Computed values

With DFT (PBEsol), we obtain for Ti2AlN (P63/mmc) an electrical resistivity at 300 K of 18 micro-ohm cm. Measurements on it find a resistivity of 34.3 μΩ cm (211 MAX phase, 300 K, sample b, residual resistivity ratio 2.8).
Calculations on hexagonal MoVN$_2$ (molybdenum vanadium nitride) (P$\bar{6}$m2) with DFT (PBEsol) yield an electrical resistivity at 300 K of 13 micro-ohm cm.
With r2SCAN meta-GGA, we obtain for rock-salt ZrN (Fm-3m) (-0.75% biaxial strain in the (001) plane) an electrical resistivity at 300 K of 14 micro-ohm cm. Experimentally, unstrained ZrN (NaCl type, Fm-3m) has a resistivity of 13.6 μΩ cm (298 K).
With DFT (PBEsol), we obtain for rock-salt scandium monoselenide (Fm$\bar{3}$m) (uniaxial [110] strain of +0.75%) (remark: doubtful) an electrical resistivity at 300 K of 51 micro-ohm cm.
Calculations on cubic lanthanum monotelluride (Fm$\bar{3}$m) (at the lattice parameters of InTe) with DFT (PBEsol) yield an electrical resistivity at 300 K of 17 micro-ohm cm. Measurements on unstrained LaTe (NaCl type, Fm-3m) find a resistivity of 50 μΩ cm.
With DFT (PBEsol), we obtain for hexagonal ScAuGe (scandium gold germanide) (P6$_3$mc) (+0.5% isotropic strain within the (0001) plane) (remark: doubtful) an electrical resistivity at 300 K of 57 micro-ohm cm. In the lab, unstrained ScAuGe (P63mc) shows a resistivity of 60 μΩ cm (polycrystal, 300 K).
With r2SCAN meta-GGA, we obtain for trigonal HfWC (hafnium tungsten carbide) (P3m1) (remark: doubtful) an electrical resistivity at 300 K of 90 micro-ohm cm.
With DFT (PBEsol), we obtain for L12 HfRh$_3$ (-2.4% isotropic strain within the (001) plane) an electrical resistivity at 300 K of 11 micro-ohm cm.
With r2SCAN meta-GGA, we obtain for Mo (Im-3m) (+4.5% shear strain between [001] and [110]) an electrical resistivity at 300 K of 5 micro-ohm cm. Experiment gives unstrained Mo (Im-3m) a resistivity of 5.3 μΩ cm (295 K, bulk pure metal).
Calculations on Na (C2/m) with DFT (PBEsol) yield an electrical resistivity at 300 K of 4 micro-ohm cm. As measured, Na (Im-3m) has a resistivity of 4.76 μΩ cm (298 K).
With r2SCAN meta-GGA, we obtain for rhombohedral WTaC (tungsten tantalum carbide) (R3m) an electrical resistivity at 300 K of 21 micro-ohm cm.
With DFT (PBEsol), we obtain for orthorhombic ordered Zr$_{0.75}$Hf$_{0.25}$N (Cmmm) an electrical resistivity at 300 K of 13 micro-ohm cm.